DFT results

DFT-r2SCAN predicts that LaCoSi2 in No. 63 (remark: doubtful) has an average volume per atom of 18.0 Å^3/atom.
BEEF-vdW predicts that RuCuAl4 in No. 12 has an average volume per atom of 14.3 Å^3/atom.
r2SCAN+rVV10 gives W3Se2Te4 in No. 187 an average volume per atom of 24.8 Å^3/atom.
TM gives TaFePt2 in No. 139 (all spins aligned parallel) an average volume per atom of 14.6 Å^3/atom.
DFT-r2SCAN predicts that Mo3Ru4Zn in No. 166 has an average volume per atom of 14.4 Å^3/atom.
DFT-HSE06 gives K2NiPbO4 in No. 10 an average volume per atom of 14.0 Å^3/atom.
HSE06+D3 gives pentacene in No. 2 (at p = 1 GPa) an average volume per atom of 8.7 Å^3/atom. Experimentally, C22H14 (P-1) at ambient pressure has a volume of 9.68 Å³/atom (293 K, diffraction).
SevenNet-0 (machine-learned potential) gives PtCo3Si8 in No. 65 an average volume per atom of 13.7 Å^3/atom.
DFT (LDA) gives PaAsTe in No. 129 an average volume per atom of 23.9 Å^3/atom.
DFT-PBEsol gives ScSH in P-6m2 an average volume per atom of 12.0 Å^3/atom.
MACE-MPA-0+D3(BJ) (machine-learned potential) gives NOCl in Pnma an average volume per atom of 20.3 Å^3/atom.
PET-OMAD-S+D3(BJ) (machine-learned potential) gives carbon dioxide in No. 60 (at p = 2 GPa) an average volume per atom of 12.4 Å^3/atom. Experimentally, CO2 (Pa-3) at ambient pressure has a volume of 14.82 Å³/atom (150 K, diffraction).